Compound & Symmetry & Case & measured & Theory & Result \\
\hline
orthorhombic iron diselenide & - & 2 GPa & FeSe2 (marcasite type (ferroselite), Pnnm): bulk modulus 114.1 GPa (single crystal, 298 K, third-order Birch-Murnaghan fit, pressure derivative fixed at 4.6, X-ray diffraction under pressure) & r²SCAN & bulk modulus 135 GPa \\
Pd3Mg2In & P-3m1 & - & - & AM05 & density of states within about 0.4 eV of the Fermi level 0.375 states/eV per atom; energy of mixing from PdIn and PdMg in the Pm-3m structure -42.12 meV/atom \\
TiTa$_{3}$Nb$_{2}$N$_{6}$ & R32 & - & - & BLYP & volume 11.0 Å³/atom \\
HgZn$_{4}$Te$_{5}$ & I-4m2 & - & - & r²SCAN & calculated smallest direct gap 1.135 eV \\
beta-TaNO & P21/c & +2% biaxial strain in the (001) plane & - & PBEsol & static dielectric constant 28.9 \\
Cr3Si-type trimolybdenum silicide & - & - & - & TM & density of states within about 0.2 eV of the Fermi level 0.492 states/eV per atom \\
spinel cadmium gallium oxide & - & - & band gap 3.5 eV (powder, diffuse reflectance) & DD-RSH-CAM & calculated band gap 4.44 eV \\
Sr3PBr3 & Pm-3m & - & - & r²SCAN & density 3.715 g/cm³; mean distance to the nearest neighbour 3.101 Å; lattice constant a 6.201 Å; mean distance from the P site to its 6 nearest neighbours 3.101 Å \\